Simulation summary

According to PBE0, a neutral gallium-on-arsenic antisite defect ($\mathrm{Ga_{As}}$) (site 2 of 2) in ordered Al$_{1.5}$Ga$_{1.5}$As$_{2}$Bi (Cm) (48 atoms per supercell) has a calculated gap between the highest occupied and lowest unoccupied levels of 0.667 eV, a net spin magnetisation per cell of 2 μ_B and a maximum site-projected spin moment of 0.171 μ_B.
At the DFT-LDA level, the (100) surface of D022 TaAl3 (I4/mmm) (7.7 Å film) shows a calculated energy band gap of 0.00 eV. In experiments on bulk TaAl3 (I4/mmm), the band gap is 0 eV (metallic, no gap).
At the PET-MAD-S 1.6 (machine-learned potential) level, Al$_{2}$CaGe$_{2}$ (P-3m1) shows a formation enthalpy of -0.48 eV/atom.
According to SevenNet-0 (machine-learned potential), ordered Ta$_{0.5}$Nb$_{1.5}$VC$_{3}$ (C2/m) has a formation enthalpy of -0.48 eV/atom.
At the DFT-LDA level, B$_{2}$CoNi (100) (Pmn2$_{1}$) (d$_{slab}$ = 5.9 Å) shows a work function Φ of 5.47 eV.
At the GGA-PBEsol level, 3C-aluminum nitride (110) (d$_{slab}$ = 12.4 Å) shows a calculated direct band gap of 2.877 eV. When AlN (F-43m) is measured, the smallest direct gap is 5.93 eV (film, spectroscopic ellipsometry).
According to vdW-DF-cx, a neutral O vacancy (site 3 of 8) in MgCdZn2O4 (P3m1) (48-atom cell, from the pure elements) (remark: doubtful: it includes the strain energy of another functional's geometry) has a formation energy of 4.50 eV.
According to LAK, the neutral titanium self-interstitial ($\mathrm{Ti_{i}}$) in C$_{2}$SiTi (R3m) (28-atom host supercell, chemical potentials taken from the elemental phases) (remark: doubtful: it includes the strain energy of another functional's geometry) has a formation energy of 2.65 eV.
At the GGA-PBEsol level, a neutral sulfur-on-molybdenum antisite defect ($\mathrm{S_{Mo}}$) (next to 6 Se) in ordered W$_{0.4}$Mo$_{0.6}$S$_{0.6}$Se$_{1.4}$ (Cm) (30-atom host supercell, chemical potentials taken from the elemental phases) (remark: doubtful: it includes the strain energy of another functional's geometry) shows a formation energy of 4.65 eV.
At the r²SCAN level, the (100) surface of Mg2SnO4 (Pbam) (7.8 Å film) shows an ionisation energy of 6.82 eV.
At the PET-MAD-S 1.6 (machine-learned potential) level, ordered In$_{0.8}$Al$_{0.2}$As$_{0.4}$Sb$_{0.6}$ (010) (Cm) (d$_{slab}$ = 4.5 Å) shows a surface energy γ of 0.45 J/m².
At the GGA-PBEsol level, ordered CdS$_{0.5}$Se$_{0.5}$ (11-20) (R3m) (d$_{slab}$ = 8.4 Å) shows an ionisation energy of 5.85 eV.